Simulation summary

Ag2 As1 Ba4 P1 in No. 10 by TASK → computed energy gap 1.45 eV
Re3 S5 Se1 in No. 156 by r2SCAN+D3(BJ) → computed energy gap 0.00 eV
Al2 In1 N3 in No. 119, at 10 GPa by HSE06 hybrid DFT → computed energy gap 3.24 eV
B2AsSb in R3m, -3% uniaxial strain along [1-100] by HSE06 hybrid DFT → computed energy gap 0.81 eV
Na4 P2 Sr1 in No. 166 by DD-r2SCANH → computed energy gap 1.99 eV
Al2 Ga1 N3 in No. 71 by HSE06 hybrid DFT → computed energy gap 4.12 eV [measured: Al2 Ga1 N3 (alloy, P63mc): band gap = 4.87 eV (film, optical transmittance and reflectance)]
Lu1 Na1 Po2 in No. 166, +0.8% uniaxial strain along [11-20] by r2SCAN meta-GGA → computed energy gap 1.41 eV
InCl in Cmcm by r2SCAN meta-GGA → computed energy gap 1.16 eV